| Crystal | Space group | System | experiment | Method | Remark | Result |
|---|---|---|---|---|---|---|
| ZrNiGeSi | Pmn2$_{1}$, No. 31 | - | - | r2SCAN meta-GGA | - | lattice constant a 3.869 Å; lattice constant b 5.867 Å; lattice constant c 5.294 Å; density 6.927 g/cm³; mean distance to the nearest neighbour 2.469 Å |
| Ga$_{4}$In$_{2}$PSb$_{5}$ | P3m1, No. 156 | -2.4% equibiaxial strain in (11-20) | - | r2SCAN meta-GGA | - | lattice constant a 4.302 Å; lattice constant c 20.94 Å; density 5.570 g/cm³; mean distance to the nearest neighbour 2.589 Å; shortest distance from Sb to its first shell of neighbours 2.604 Å; longest distance from Sb to its first shell of neighbours 2.768 Å |
| BaPt2As | I-42d | -3% uniaxial strain along [110] | - | r2SCAN meta-GGA | - | lattice constant a 5.213 Å; lattice constant c 16.20 Å; density 9.101 g/cm³; mean distance to the nearest neighbour 2.668 Å; shortest distance from Ba to its first shell of neighbours 3.441 Å; longest distance from Ba to its first shell of neighbours 3.782 Å |
| BaAg$_{2}$SiSe$_{4}$ | I-42m, No. 121 | - | a = 7.066, c = 8.233 Å (tetragonal), density 5.631 g/cm³ (tetragonal, calculated from X-ray cell) | HSE06 hybrid DFT | - | lattice constant a 7.098 Å; lattice constant c 8.419 Å; density 5.457 g/cm³; mean distance to the nearest neighbour 2.525 Å; shortest distance from Ba to its first shell of neighbours 3.399 Å; longest distance from Ba to its first shell of neighbours 3.470 Å |
| elemental fluorine (F) | R-3m, No. 166 | - | - | HSE06+D3 | doubtful: two programs disagree under rVV10 | lattice constant a 3.165 Å; lattice constant c 10.93 Å; mean distance to the nearest neighbour 1.389 Å |
| Mg$_{3}$Pt$_{2}$Au | P4/mmm, No. 123 | - | - | r2SCAN meta-GGA | - | lattice constant a 3.026 Å; lattice constant c 10.56 Å; density 11.34 g/cm³; mean distance to the nearest neighbour 2.745 Å; shortest distance from Pt to its first shell of neighbours 2.719 Å; longest distance from Pt to its first shell of neighbours 3.026 Å |
| CsAuSe$_{3}$ | C2/c, No. 15 | - | a = 6.483, b = 13.789, c = 7.651 Å (single crystal, single-crystal X-ray diffraction, on the paper's own axes) | r2SCAN meta-GGA | - | lattice constant a 6.623 Å; lattice constant b 13.79 Å; lattice constant c 7.713 Å; density 5.710 g/cm³; mean distance to the nearest neighbour 2.644 Å; β of the conventional cell 110.6 ° |
| PbSi$_{3}$C$_{3}$Sn | Pm, No. 6 | -1% equibiaxial strain in (001) | - | r2SCAN meta-GGA | - | lattice constant a 6.106 Å; lattice constant b 3.190 Å; lattice constant c 6.482 Å; density 5.868 g/cm³; mean distance to the nearest neighbour 1.981 Å; shortest distance from Sn to its first shell of neighbours 2.233 Å |
| Mg2LaY3 | P4/mmm | - | - | r2SCAN meta-GGA | - | lattice constant a 3.784 Å; lattice constant c 12.73 Å; density 4.138 g/cm³; mean distance to the nearest neighbour 3.356 Å; mean distance from La to its 12 nearest neighbours 3.719 Å; mean distance from Y to its 12 nearest neighbours 3.543 Å |
| BiSbSe$_{3}$ | R3m, No. 160 | under 3 GPa | - | r²SCAN+D3(BJ) | - | lattice constant a 4.027 Å; lattice constant c 27.97 Å; density 7.197 g/cm³; mean distance to the nearest neighbour 2.829 Å; mean distance from the Sb site to its 6 nearest neighbours 2.866 Å |
| LaYCu$_{2}$In$_{6}$ | Amm2, No. 38 | - | - | r2SCAN meta-GGA | - | lattice constant a 6.299 Å; lattice constant b 6.296 Å; lattice constant c 11.73 Å; density 7.452 g/cm³; mean distance to the nearest neighbour 2.717 Å |
| Ti$_{3}$GaC | Pm-3m, No. 221 | - | - | r2SCAN meta-GGA | - | lattice constant a 4.146 Å; density 5.250 g/cm³; mean distance to the nearest neighbour 2.245 Å |